DFT results

At the DFT-PBE level, trigonal CuCoSe2 (space group P3m1) (remark: not the ground state) shows a volume of 20.0 Å3/atom. According to MACE-MPA-0 (machine-learned potential), wurtzite AlP ((0001) plane strained biaxially by -1%) has a volume of 20.5 Å3/atom. At the DFT-PBEsol level, trigonal Al3As2Sb (space group P3m1) ((0001) plane strained biaxially by -0.5%) shows a volume of 24.8 Å3/atom. According to PET-OMat-S (machine-learned potential), hexagonal Co2Ni2SiGe (space group P-6m2) has a volume of 11.3 Å3/atom. According to DFT-PBEsol, L12 Mg3Sn has a volume of 22.0 Å3/atom. At the SevenNet-0 (machine-learned potential) level, tetragonal BaPbSn2O6 (space group P4_2/mcm) shows a volume of 14.4 Å3/atom. At the PET-OMAD-S (machine-learned potential) level, monoclinic Ge5SiN8 (space group Pm) ((100) plane strained biaxially by -2%) shows a volume of 11.8 Å3/atom. At the PET-OMAD-S (machine-learned potential) level, trigonal PbGe7 (space group P3m1) shows a volume of 24.9 Å3/atom. According to PET-OMat-S (machine-learned potential), orthorhombic WMoO6 (space group Cmmm) (external pressure of 10 GPa) has a volume of 14.6 Å3/atom. According to DFT (LDA), SnSi3O8 (space group R3m) (at 7.5 GPa) has a volume of 18.2 Å3/atom. At the GFN1-xTB (tight binding) level, monoclinic W4S5Se3 (space group Pm) ((001) plane strained biaxially by +1%) (remark: doubtful: it relaxed to a cell whose proportions differ from the given one's by over 8%) shows a volume of 18.0 Å3/atom. At the DFT-PBEsol level, In4AlAs3Sb2 (space group Cm) shows a volume of 29.4 Å3/atom. At the PET-OMat-S (machine-learned potential) level, Mn3PtCu2Sb3 (space group P3m1) shows a volume of 19.5 Å3/atom. According to DFT-PBEsol, alpha-Ta5Si3 (space group I4/mcm) ((110) plane strained biaxially by +0.5%) has a volume of 15.8 Å3/atom. When unstrained Ta5Si3 (I4/mcm) is measured, the volume is 15.44 Å³/atom (diffraction). According to DFT (LDA), rock-salt AlSb has a volume of 22.9 Å3/atom. Experiment gives AlSb (F-43m) a volume of 28.86 Å³/atom (diffraction). According to DFT-PBEsol, orthorhombic Cs2MnS2 (space group Ibam) (uniaxial strain ∥ [001]: -0.75%) has a volume of 31.6 Å3/atom. When unstrained Cs2MnS2 (Ibam) is measured, the volume is 33.54 Å³/atom (diffraction). At the DFT (LDA) level, triclinic In4Al2B2Sb3As5 (space group P1) shows a volume of 24.0 Å3/atom. According to DFT-PBEsol, cubic La3Al (space group Pm-3m) has a volume of 29.2 Å3/atom. At the DFT (LDA) level, trigonal Bi2PS3 (space group P-3m1) (external pressure of 1 GPa) shows a volume of 20.9 Å3/atom. At the rigid-ion Morse (force field) level, tetragonal BaSrO2 (space group P4/mmm) (external pressure of 3 GPa) shows a volume of 18.2 Å3/atom. According to DFT (LDA), trigonal Ga2AlN3 (space group P3m1) has a volume of 10.8 Å3/atom. At the rVV10 level, orthorhombic Sn2SSe (space group Amm2) shows a volume of 26.8 Å3/atom. At the PET-MAD-S 1.6 (machine-learned potential) level, orthorhombic TiVCo2Si2 (space group Pmn2_1) ((001) plane strained biaxially by +1.5%) shows a volume of 12.4 Å3/atom. According to DFT-PBE, monoclinic SnGe3Si2N8 (space group Pm) has a volume of 12.7 Å3/atom.